| formula | symmetry | case | experimental value | theory | remark | result |
|---|---|---|---|---|---|---|
| BaCa3Te4 | P4/mmm | - | - | DFT (LDA) | - | computed band gap Eg 1.4 eV |
| CsRbH₂Te₂ | Pm | - | - | DFT (r2SCAN) | - | calculated density 3.473 g/cc; average distance from each atom to its closest neighbor 2.237 Å; lattice parameter a 5.078 Å; b-axis length 5.906 Å; cell length c 7.787 Å; ∠(a, c) of the conventional cell 103.2 ° |
| CaVZnF₆ | P312 | in the SrVZnF₆ lattice | - | DFT (PBEsol) | - | maximum atom-resolved spin moment 2.389 μB |
| ZnIn2SnN4 | I-4 | - | - | TM | - | average volume per atom 15 Å³/atom |
| CdHgS₂ | Pmc2₁ | - | - | DFT (PBEsol) | without LO-TO splitting | highest-frequency Γ mode without LO–TO splitting 292 1/cm |
| SrRu₂GeAs | I4mm | under biaxial strain of +2% in the (001) plane | - | DFT (r2SCAN) | - | lowest q = 0 optical phonon frequency ν_opt (minus sign if imaginary) 111.0 1/cm |
| Rb2SeF6 | Fm-3m | - | - | HSEsol | - | computed band gap Eg 5.7 eV |
| cubic SrCl₂ | - | under biaxial strain of -3% in the (001) plane | unstrained SrCl2 (Fm-3m): band gap 7.5 eV (Cl K and L2) | HSE06@PBE | - | computed band gap Eg 6.6 eV |
| cubic ZnS | - | under biaxial strain of +0.5% in the (111) plane | unstrained ZnS (zincblende, F-43m): band gap 3.8 eV (direct) | hybrid DFT (HSE06) | - | computed Eg^dir 3.332 eV |
| Cs2SrZnBi2 | P-4m2 | - | - | hybrid DFT (HSE06) | - | average electron effective mass 0.10 m₀ |
| Ti₂CSi | Pmc2₁ | - | - | DFT (LDA) | - | E_form -0.6 eV per atom |
| Ba2Cu3AgO4 | C2/m | - | - | hybrid DFT (HSE06) | without LO-TO splitting | highest-frequency Γ mode without LO–TO splitting 612 1/cm |
| Mg₂CdHgTe₄ | P3m1 | under biaxial strain of +1% in the (0001) plane | - | DD-r2SCANH | - | computed Eg^dir 1.364 eV |
| MgCd₂Zn₂Te₅ | R3m | - | - | DFT (r2SCAN) | doubtful | κL along the c axis at 300 K 3.241 W/m-K |
| TaPt | P4/nmm | under biaxial strain of -3% in the (100) plane | - | optB88-vdW | - | N(E) within ~0.2 eV of EF 0.516 states/eV per atom; ⟨vF⟩ 5.208 10⁵ m/s; energy difference ΔE with respect to the unstrained lattice 20.99 meV per atom; average in-plane normal stress (+ tensile, − compressive) -6.588 GPa |
| H | I4/mmm | at p = 3 GPa | - | DFT (LDA) | - | average volume per atom 6 Å³/atom |
| PtAuAg₂ | P6̄m2 | - | - | SOGGA | - | average volume per atom 16 Å³/atom |
| Mg₃V₂O₈ | Cmce | under biaxial strain of -0.5% in the (001) plane | unstrained Mg3V2O8 (Cmce): optical gap 3.85 eV (fundamental absorption boundary, optical absorption) | DD-RSH-CAM | - | computed Eg^dir 7.004 eV |
| GaAlB₂P₄ | Amm2 | - | - | Hartree-Fock+SOC | - | average volume per atom 16 Å³/atom |
| BaRhGa3 | I4mm | - | - | TM | - | average volume per atom 21 Å³/atom |
| CaZn₂SO₆ | R3̄ | - | - | GAM | - | average electron effective mass 0.40 m₀ |
| B1 CdSe | - | under biaxial strain of +1.2% in the (110) plane | - | vdW-DF-cx | - | lowest q = 0 optical phonon frequency ν_opt (minus sign if imaginary) 79.13 1/cm |
| PbGe₂SeTe₂ | P3m1 | - | - | r2SCAN50 | doubtful: the k-mesh, or the interpolation on it, may be too coarse | computed Eg^dir 2.244 eV |
| KSnSe₂S | P1̄ | - | - | PET-OMat-S (machine-learned potential) | doubtful: it relaxed to a cell whose proportions differ from the given one's by over 8% | E_form -0.6 eV per atom |